Calculated properties

r2SCAN meta-GGA predicts that the (10-11) surface plane of TiO (titanium monoxide) (P-62m) (4.7 Å thick film) has a N(E) within ~0.2 eV of E<sub>F</sub> of 0.601 states/eV per atom.

r2SCAN+rVV10 gives a two-dimensional crystal of Sb<sub>2</sub>Se<sub>3</sub> (antimony selenide) (Pnma) (3-layer-thick film) a calculated E<sub>g</sub> of 0.9 eV. Experiment gives bulk Sb2Se3 (Pnma) a band gap of 1.2 eV (300 K).

DFT (PBE) predicts that BaSrH<sub>3</sub>NO<sub>6</sub> (P-6) has a static relative permittivity of 10.

DFT (PBE) predicts that fcc cobalt(111) (4.1 Å thick film) has a work function of 5.0 eV. Experiment gives Co (fcc, Fm-3m) a work function of 5 eV.

MS2 predicts that a neutral Si-on-Ge antisite in GeSi9 (R3m) (40-atom cell, Ge-rich) (remark: doubtful: it includes the strain energy of another functional's geometry) has a defect formation energy of -0.1 eV.

DFT-LDA gives a two-dimensional crystal of 1T-titanium diselenide (1-layer slab) a N(E) within ~0.2 eV of E<sub>F</sub> of 0.302 states/eV per atom.

HSEsol gives a neutral Sb vacancy (next to 1 Al and 3 In) in InAlSb2 (R3m) (28-atom cell) a maximum atom-resolved spin moment of 0.070 μ_B.

BLYP predicts that the (001) surface of ZrGeO4 (I41/a) (10.5 Å film) (remark: doubtful: it includes the strain energy of another functional's geometry) has a γ<sub>surf</sub> of 0.5 J m-2.

DFT (PBEsol) predicts that a (100) film of TiSi (about 10 Å thick) has a N(E) within ~0.2 eV of E<sub>F</sub> of 0.575 states/eV per atom.

DFT (PBEsol) gives In3Ga2P4As (Imm2) a polycrystalline longitudinal sound velocity of 4.997 km s⁻¹, a polycrystalline shear wave velocity of 2.782 km s⁻¹ and a Debye temperature from elastic constants of 321.1 K.

PBE+D3(BJ) predicts that a two-dimensional crystal of TaSe<sub>2</sub> (tantalum diselenide) (P6<sub>3</sub>/mmc) (1-layer slab) has a work function of 5.4 eV. Measurements on TaSe2 (P63/mmc) find a work function of 5.5 eV (film, 4 layers, in-situ ultraviolet photoemission).

mBJ predicts that a neutral O monovacancy (VO) (site 2 of 4) in ordered Mg<sub>2</sub>Hf<sub>0.5</sub>Ti<sub>0.5</sub>O<sub>4</sub> (P222<sub>1</sub>) (28 atoms per supercell) has a calculated largest E<sub>g</sub> near the Fermi energy of 2.811 eV and a calculated occupied-unoccupied gap of 1.618 eV.

HSE06@PBE gives ordered Ge<sub>0.5</sub>Si<sub>0.5</sub>O<sub>2</sub>(110) (C222<sub>1</sub>) (15.2 Å thick film) a calculated E<sub>g</sub> of 6.0 eV.

rev-vdW-DF2 gives a neutral Se monovacancy (VSe) (next to 1 Mo and 2 W) in NbW<sub>2</sub>MoSe<sub>8</sub> (Pmm2) (vs. pure elements, 24 atoms/cell) a defect formation energy of 3.3 eV.

MACE-MPA-0 (machine-learned potential) gives CoNi<sub>3</sub>B<sub>2</sub> (Fmm2) (remark: without LO-TO splitting) a highest Γ-point phonon frequency of 487 cm^-1.

DFT (PBEsol) gives CaCuP(11-20) (P6<sub>3</sub>/mmc) (6.0 Å thick film) a conduction band minimum below the vacuum level of 3.7 eV.

GFN1-xTB (tight binding) predicts that a neutral S monovacancy (VS) (3-fold site) in Mo<sub>6</sub>SnS<sub>8</sub> Chevrel phase (30 atoms per supercell) (remark: doubtful: the average over energy may be far from the value at the Fermi level itself, and can even change the other way) has a N(E) within ~0.4 eV of E<sub>F</sub> of 0.628 states/eV per atom.

r2SCAN meta-GGA predicts that a neutral Te monovacancy (VTe) in AgTlTe (Pnma) (24 atoms per supercell) (remark: doubtful) has a mean outward relaxation of the nearest neighbours around the defect of -0.858 angstrom and a largest displacement magnitude among host-lattice atoms of 2.713 angstrom.

PBE+D3(BJ) predicts that a sheet of Mo2SeTe3 (Pm) (1 layer) has a N(E) within ~0.2 eV of E<sub>F</sub> of 0.320 states/eV per atom.

DFT (PBE) gives S substituting for N (next to 3 V and 3 Zr) in ZrV2CN2 (P3m1) (25% S) a N(E) within ~0.4 eV of E<sub>F</sub> of 0.654 states/eV per atom.

vdW-DF-cx predicts that Pt<sub>4</sub>Bi<sub>7</sub>Sb (R3) (remark: doubtful: it includes the strain energy of another functional's geometry) has an E<sub>form</sub> of -0.2 eV atom⁻¹.

SevenNet-l3i5 (machine-learned potential) gives a neutral O monovacancy (VO) (site 1 of 3) in β-InGaO<sub>3</sub> (vs. pure elements, 30 atoms/cell) a defect formation energy of 4.1 eV.

PBE+D3(BJ) predicts that BVCGe (R3m) has an a of 2.726 angstrom, a unit-cell edge length c of 21.42 angstrom, a calculated density of 5.289 g/cm^3, an average distance from each atom to its closest neighbor of 1.954 angstrom and an average interlayer distance d of 7.141 angstrom.

DFT (PBEsol) predicts that a two-dimensional crystal of romarchite (tin monoxide) (2-layer-thick film) has a conduction band minimum below the vacuum level of 3.6 eV. Measurements on SnO (P4/nmm) find an electron affinity of 3.8 eV (printed film about 4 nm thick, UPS).

DFT (PBE) gives GeSiCSn (P3m1) an E<sub>form</sub> of 0.4 eV atom⁻¹.

HSE06 hybrid DFT gives delafossite LaCuO<sub>2</sub>(11-20) (3.9 Å thick film) a calculated lowest direct band-gap energy E<sub>dir</sub> of 3.729 eV.

AM05 gives ordered Hf<sub>0.5</sub>Zr<sub>0.5</sub>SnO<sub>4</sub> (Pmm2) a calculated E<sub>g</sub> of 3.0 eV.

DFT (PBEsol) gives RuIr(110) (P4/mmm) (9.6 Å thick film) (remark: doubtful: it includes the strain energy of another functional's geometry) a γ<sub>surf</sub> of 3.5 J m-2.

r2SCAN meta-GGA gives neutral antisite Li on the Co sublattice (LiCo) in LiAlCo<sub>4</sub>Se<sub>8</sub> (F-43m) (vs. pure elements, 28 atoms/cell) a defect formation energy of 0.2 eV.

HSE06 hybrid DFT predicts that LaAlTa<sub>2</sub>O<sub>8</sub> (Cm) has a calculated E<sub>g</sub> of 4.8 eV.

DFT (PBE) gives Ge3SSeTe (010) (Cm, monoclinic) (slab thickness = 6.0 Å) an average distance from each atom to its closest neighbor of 2.484 angstrom, a film thickness measured between the outermost atomic centers of 4.182 angstrom and a minimum interatomic distance of 2.224 angstrom.

DFT (PBE) gives BaLiTeF(100) (P4/nmm) (6.7 Å thick film) a conduction band minimum below the vacuum level of 2.2 eV.